Calculated properties

| Compound | Symmetry | System | Theory | Remark | Result | observed |
|---|---|---|---|---|---|---|
| Ir2NbVO8 | Pmmm | - | DFT-LDA | - | enthalpy of formation -2.08 eV/atom | - |
| Y4Pt4GaSn | P4/mnc | - | OFR2 | doubtful: it includes the strain energy of another functional's geometry | enthalpy of formation -1.11 eV/atom | - |
| MoW5Ir4Ni2 | Cm | +2.4% biaxial strain in the (001) plane, other dimensions held | DFT (PBEsol) | - | average DOS within approximately ±0.4 eV of the Fermi level 0.804 states/eV per atom; energy relative to the unstrained structure 33.70 meV per atom; avg. in-plane stress (+ = tension) 14.87 GPa | - |
| BaLaFeTaO6 | Cm | - | SevenNet-0 (machine-learned potential) | without LO-TO splitting | highest optical phonon frequency at Γ 738 cm-1 | - |
| Nb2V2C3 | C2/m | - | optB88-vdW | - | average DOS within approximately ±0.2 eV of the Fermi level 0.538 states/eV per atom | - |
| LiH | P6_3/mmc | - | WC | - | calculated Eg^dir 2.913 eV | - |
| B20 MnSi | P213 | at 15 GPa | DFT (PBEsol) | - | net magnetization 0.38 μB/atom | MnSi (cubic B20, P213) at ambient pressure: saturation moment per atom = 0.2 μB (single crystal, SQUID magnetometry) |
| Ag2SnSbSe4 | P2/m | - | r2SCAN meta-GGA | - | minimum first-shell distance around Se 2.829 Å; longest center-to-vertex distance in the Se coordination polyhedron 2.890 Å | - |
| C8H2Cl4O4 | C2/m | at 4.5 GPa | HSE06+D3 | - | cell parameter a 7.857 Å; length of lattice vector b 10.75 Å; lattice parameter c 5.120 Å; calculated density 2.334 g/cc; mean distance to the closest neighbouring atom 1.333 Å | - |
| CoCu | P-3m1 | - | DFT (PBEsol) | - | average DOS within approximately ±0.4 eV of the Fermi level 1.001 states/eV per atom; spin polarization near EF -66.02 %; C11 332.1 GPa; C12 135.9 GPa; C13 95.40 GPa; C33 412.4 GPa | - |
| C10H9BrClNO2 | P21 | - | HSE06+D3 | - | calculated Eg^dir 5.028 eV | - |
| TiCoPtCu | Pmmm | under 6 GPa | r2SCAN+SOC | - | calculated electronic band gap 0.00 eV | - |
| Al2SnI6 | R3 | - | r2SCAN meta-GGA | - | calculated Eg^dir 2.602 eV | - |
| KHBr2 | I4/mcm | - | optB88-vdW | - | B0 20 GPa | - |
| CsZnCoH6 | P312 | - | r2SCAN meta-GGA | - | calculated Eg^dir 2.196 eV | - |
| Ag2HgGeS2Te2 | Aem2 | - | r2SCAN meta-GGA | - | cell parameter a 8.647 Å; length of lattice vector b 8.803 Å; lattice parameter c 11.58 Å; calculated density 6.090 g/cc; mean distance to the closest neighbouring atom 2.477 Å | - |
| Cu2HgAl2S5 | Cc | - | revPBE0 | doubtful: it includes the strain energy of another functional's geometry | configurational energy relative to the ordered Cm structure containing 68% unlike pairs 33.73 meV per atom | - |
| Mg6MnO8 | Fm-3m | uniaxial [001] strain of -1% | DFT (PBEsol) | - | calculated density 3.750 g/cc; mean distance to the closest neighbouring atom 1.998 Å; minimum first-shell distance around O 1.906 Å; longest center-to-vertex distance in the O coordination polyhedron 2.104 Å; mean transverse strain ε_trans 0.240 % | - |
| ScZrP2 | R-3m | - | PET-MAD-S 1.6 (machine-learned potential) | - | V/N 18.7 Å^3/atom | - |
| YInF6 | R-3 | - | DFT (PBEsol) | - | effective mass of electrons 0.66 mₑ | - |
| Cd2GeTe4 | I-42m | - | MACE-MPA-0 (machine-learned potential) | - | G_VRH 10.24 GPa; Young's modulus (Voigt–Reuss–Hill average) 26.04 GPa; C11 29.60 GPa; C12 11.20 GPa; C13 15.83 GPa; C33 26.30 GPa | - |
| NaBa2O6At | Fm-3m | under uniaxial strain of -3.6% in the [001] direction, other dimensions fixed | PET-MAD-S 1.6 (machine-learned potential) | - | energy relative to the unstrained structure 11.51 meV per atom; σ (uniaxial, tension positive) -7.277 GPa | - |
| cubic antiperovskite Ca3GeO | Pm-3m | (001)-plane biaxial strain: +3% | SCAN | - | V/N 21.8 Å^3/atom | unstrained Ca3GeO (Pm-3m): volume = 21.14 Å³/atom (diffraction) |
| Cd3SbCl3 | Pm | - | MS-PBEl | - | effective mass of electrons 0.21 mₑ | - |
| Nb4Ta3Mo2 | P-3m1 | under 8 GPa | r2SCAN meta-GGA | - | cell parameter a 4.584 Å; lattice parameter c 8.284 Å; calculated density 12.19 g/cc; mean distance to the closest neighbouring atom 2.737 Å; minimum first-shell distance around Nb 2.741 Å; longest center-to-vertex distance in the Nb coordination polyhedron 2.822 Å | - |
| Zn3V2O8 | C2/m | - | HSE06 hybrid DFT | - | calculated Eg^dir 4.629 eV | Zn3V2O8 (Cmce): band gap = 2.96 eV (powder, UV-vis absorption edge with integrating sphere) |
| TaIr3Al2 | P4/mmm | under 20 GPa | TPSS | - | average DOS within approximately ±0.2 eV of the Fermi level 0.247 states/eV per atom | - |
| Au2ZnGa3 | Pn-3m | - | optPBE-vdW | doubtful | average DOS within approximately ±0.4 eV of the Fermi level 0.364 states/eV per atom | - |
| Sb3Cl14Br | I4/m | - | DFT (PBEsol) | - | enthalpy of formation -0.63 eV/atom | - |
| K5PtAgO2 | P4/mmm | - | r2SCAN meta-GGA | - | C44 8.78 GPa; Voigt-Reuss-Hill Poisson ratio ν_VRH 0.267; aggregate compressional wave velocity VP 3.490 km/s; polycrystalline transverse sound velocity 1.967 km/s; Debye temperature derived from elastic moduli 212.2 K | - |
| PtMn8 | I4/mmm | - | r2SCAN meta-GGA | - | reflectance at 589 nm 70.90 %; refractive index at 589 nm 3.961; extinction coefficient at 589 nm 5.462; refractive index at 193 nm 0.924; extinction coefficient at 193 nm 2.159 | - |
| Al6NAs5 | R3 | - | r2SCAN meta-GGA | - | polycrystalline transverse sound velocity 3.632 km/s; Debye temperature derived from elastic moduli 442.1 K | - |